First-principles data

TiCl$_{2}$I$_{2}$ (space group Cmmm, No. 65) | HSE06+D3 | mean atomic volume 31.4 Å³/atom
MnVRh$_{2}$ (space group P4/mmm, No. 123), 1 + 1 superlattice | PBEsol (remark: not the ground state) | mean atomic volume 13.2 Å³/atom
Ag2AsPSe2 (space group Pmn21), 2 + 2 superlattice | r²SCAN | calculated density 5.507 g/cm³ | avg. NN distance r$_{NN}$ 2.366 Å | unit-cell parameter a 3.810 Å | cell length b 24.95 Å | length of lattice vector c 6.084 Å | mean interatomic distance between phosphorus and its 4 nearest neighbouring atoms 2.344 Å
CoAgCu4 (space group Amm2), 1 + 1 superlattice | SCAN+rVV10 | magnetic moment 0.29 Bohr magnetons per atom
Ca$_{2}$Al$_{2}$Ga$_{2}$SnGe (space group Cmmm, No. 65), 1 + 1 superlattice | HSEsol | calculated band gap 0.00 eV
FeCoPt$_{6}$ (space group Fm$\bar{3}$m, No. 225), 1 + 1 superlattice | HSE06 | calculated band gap 0.00 eV
HfZrNi$_{4}$Si$_{4}$ (space group Cmmm, No. 65), 1 + 1 superlattice | PBEsol | ΔH$_{f}$ -0.87 eV/atom
TaMoMnGe (space group F-43m) | TM | near-Fermi-level density of states (DOS, window half-width ≈ 0.4 eV) 0.634 states/eV per atom | spin polarization around the Fermi energy -67.91 % | maximum local spin moment 1.652 μB
Ti4CdAu (space group P4/mmm), 1 + 1 superlattice | r2SCAN+rVV10 (remark: doubtful: it includes the strain energy of another functional's geometry) | ΔH$_{f}$ -0.23 eV/atom
IrRhGe$_{2}$ (space group Pmc2$_{1}$, No. 26), 1 + 1 superlattice | PET-MAD-S 1.6 (machine-learned potential) | θ$_{D}$ from elastic constants 327.4 K
MnSeTe, atomically thin sheet | mTASK | near-Fermi-level density of states (DOS, window half-width ≈ 0.2 eV) 0.329 states/eV per atom | spin polarization around the Fermi energy 67.85 % | maximum local spin moment 3.926 μB
OsRuN4 (space group Pmn21), 2 + 2 superlattice | PBEsol+SOC | near-Fermi-level density of states (DOS, window half-width ≈ 0.4 eV) 0.448 states/eV per atom
Fe$_{2}$RuRhPt$_{2}$ (space group P4mm, No. 99), 2 + 2 superlattice | r²SCAN (remark: doubtful) | mean atomic volume 13.9 Å³/atom
MgYCuAs$_{2}$ (space group P3m1, No. 156) | RPA@r2SCAN | ΔH$_{f}$ -0.97 eV/atom
PbFCl-type lanthanum sulfofluoride | PBEsol | mean atomic volume 18.4 Å³/atom [experiment: volume 19.09 Å³/atom (diffraction)]
CuAgC$_{4}$N$_{6}$ (space group Amm2, No. 38), 2 + 2 superlattice | LDA (remark: doubtful: it includes the strain energy of another functional's geometry) | ΔH$_{f}$ 0.31 eV/atom